Calculated properties

hexagonal zinc selenide (ZnSe) (P6_3/mmc, No. 194) by PW91 (remark: doubtful) -> density of states within about 0.2 eV of the Fermi energy 0.092 states/eV per atom
beta-magnesium arsenide (P-3m1, No. 164) by GW (G0W0@PBE) -> calculated Eg^dir 1.506 eV; vs lab value: Mg3As2 (cubic, Ia-3): band gap 2.6 eV
B2 VRu (Pm-3m) by DFT-PBEsol -> density of states within about 0.2 eV of the Fermi energy 1.530 states/eV per atom, Fermi-surface average of vF 3.141 10⁵ m/s, unscreened plasma energy averaged over polarisation directions 6.059 eV, ρ0λ averaged over transport directions 5.035 10⁻¹⁶ Ω m²
matlockite-type BaFI (P4/nmm) by DFT-PBE -> calculated Eg^dir 4.056 eV
In2AlPAs2 (I-4m2) by hybrid DFT (HSE06) -> calculated E_gap 1.46 eV
hexagonal KAs4O6Br (P6/mmm, No. 191), using the KAs4O6Cl cell parameters by DFT (LDA) -> calculated E_gap 3.07 eV
cubic cobalt monogermanide (CoGe) (Pm-3m, No. 221) by DFT-PBEsol -> polycrystalline longitudinal sound velocity 4.902 km/s, polycrystalline transverse sound velocity 1.934 km/s, Debye temperature derived from elastic moduli 285.2 K; vs lab value: CoGe (P213): Debye temperature 403 K (calorimetric, T^3 term of the low-temperature heat capacity)
hexagonal ReC2 (P6_3/mmc, No. 194) by vdW-DF-C09 (remark: doubtful: it includes the strain energy of another functional's geometry) -> enthalpy of formation 1.28 eV/atom
hcp cadmium, +0.8% [0001] uniaxial strain by DFT-PBEsol -> in-plane ρ0 × λ (⊥ c) 12.27 10⁻¹⁶ Ω m², out-of-plane (c-axis) ρλ product 11.72 10⁻¹⁶ Ω m²
antiperovskite Sc3BPb by PET-OMAD-S (machine-learned potential) -> polycrystalline longitudinal sound velocity 5.383 km/s, polycrystalline transverse sound velocity 3.402 km/s, Debye temperature derived from elastic moduli 411.7 K
hexagonal Ag3LaB2 (P6/mmm, No. 191) by DFT-PBE -> average volume per atom 16.3 Å³ per atom
Ti3SiCN3 (P4mm) by SevenNet-l3i5 (machine-learned potential) -> enthalpy of formation -1.15 eV/atom